Simulation summary

According to r²SCAN+U, NASICON-type lithium iron(III) phosphate (element: Li) has an energy above hull after full Li removal of 177 meV per atom.

According to r²SCAN+U, NaCo2O4 (space group Pmm2) has an atomic volume of 10.7 Å³/atom.

According to DFT (r2SCAN), MnNi₂Zn₂ (space group R-3m) has an atomic volume of 12.2 Å³/atom.

At the r²SCAN+D4 level, SiPH4I3 (space group P1) shows an atomic volume of 23.6 Å³/atom.

According to DFT (PBE), KLaTe₂ (space group P6₃/mmc) has a total magnetic moment per atom of 0.00 μB/atom.

At the r²SCAN+U level, CoGa₃O₆ (space group P-1) shows a theoretical density of 5.73 g/cc and a decomposition energy (negative if stable) of 58 meV per atom.

At the r²SCAN+U level, MnAuF₅ (space group Cm) shows a total magnetic moment per atom of 0.00 μB/atom.

At the DFT (r2SCAN) level, Co₂ZnAl₄ (space group I4/mmm) shows a theoretical density of 5.04 g/cc, a decomposition energy (negative if stable) of 177 meV per atom, an E_coh of 3.81 eV/atom and a density of states at the Fermi energy of 0.41 per eV per atom.

According to DFT (r2SCAN), K₄VP₂I₂ (space group P4₂/m) (remark: the magnetic order is undecided) has a total magnetic moment per atom of 0.11 μB/atom.

According to r²SCANh, BaCuSeF (space group P4/nmm) has a computed E_g (direct) of 2.44 eV, a theoretical density of 6.07 g/cc and a decomposition energy (negative if stable) of -30 meV per atom. Experimentally, it has a band gap of 3.0 eV (optical measurement).

At the hybrid DFT (HSE06) level, Lu3Zn3Ge2SbO14 (space group P321) shows an atomic volume of 12.5 Å³/atom.

According to r²SCAN+rVV10, Pd(CN)₂ (space group Fdd2) has a total magnetic moment per atom of 0.00 μB/atom.

According to DFT (r2SCAN), AgCrSi2O6 (space group C2/c) has an atomic volume of 10.9 Å³/atom.

According to r²SCAN+U, Sr₄NiTaO₈ (space group P4/nmm) has a computed bandgap of 0.09 eV.

At the DFT (r2SCAN) level, CdNi(CN)₂ (space group P31m) shows a total magnetic moment per atom of 0.00 μB/atom.

At the DFT (r2SCAN) level, EuPSe₃ (space group P2₁/c) shows a formation energy of -1.11 eV/atom.

According to r²SCANh, ZnBeGe₂N₄ (space group P-4m2) has a total magnetic moment per atom of 0.00 μB/atom.

At the hybrid DFT (HSE06) level, KAlH4 (space group P4/nbm) shows a formation energy of -0.22 eV/atom. As measured, KAlH4 (Pnma) has a formation enthalpy of -183.7 kJ/mol (single crystal, 298 K).

At the hybrid DFT (HSE06) level, double perovskite Cs₂AgAsCl₆ (space group Fm-3m) shows a computed bandgap of 2.05 eV.

According to DFT (r2SCAN), Na₂CoMnO₄ (space group Imma) has a total magnetic moment per atom of 0.00 μB/atom.

At the r²SCAN+rVV10 level, BaGa2GeSe6 (space group P1) shows an atomic volume of 26.5 Å³/atom.

According to DFT (PBE), CuAuF₅ (space group C2/c) has an atomic volume of 15.4 Å³/atom. When CuAuF5 (P-1) is measured, the volume is 13.74 Å³/atom (diffraction).

At the r²SCAN+rVV10 level, BiThN₂I (space group Cmcm) shows a theoretical density of 8.76 g/cc, a decomposition energy (negative if stable) of 229 meV per atom and an E_coh of 5.00 eV/atom.

According to DFT (PBE), Li₃BeMnN₄ (space group P-42m) has an atomic volume of 10.8 Å³/atom.

According to DFT (r2SCAN), TlLuF₆ (space group P-6) has a formation energy of -3.19 eV/atom.

According to hybrid DFT (HSE06), Hg₄OF₂ (space group I-42d) has a computed bandgap of 1.95 eV.

According to DFT (r2SCAN), V₂WRe₂ (space group I4mm) (no spin) has a theoretical density of 15.34 g/cc, an E_coh of 6.80 eV/atom and a density of states at the Fermi energy of 0.51 per eV per atom.

At the DFT (r2SCAN) level, V₆Ge₂C (space group P-3m1) shows a total magnetic moment per atom of 0.00 μB/atom.

According to DFT (r2SCAN), CaPb₂TeO₆ (space group R-3) has a theoretical density of 7.84 g/cc, a decomposition energy (negative if stable) of 6 meV per atom and an E_coh of 4.43 eV/atom. When CaPb2TeO6 (monoclinic) is measured, the density is 7.888 g/cm³ (X-ray density).

According to DFT (PBE), SrTcO3 (space group Pnma) has a theoretical density of 6.18 g/cc, a decomposition energy (negative if stable) of -30 meV per atom and an E_coh of 5.69 eV/atom.

According to r²SCAN+rVV10, MnVO₄ (space group I4₁md) has a formation energy of -2.40 eV/atom.

According to DFT (r2SCAN), RbO3 (space group P21) has a formation energy of -0.66 eV/atom.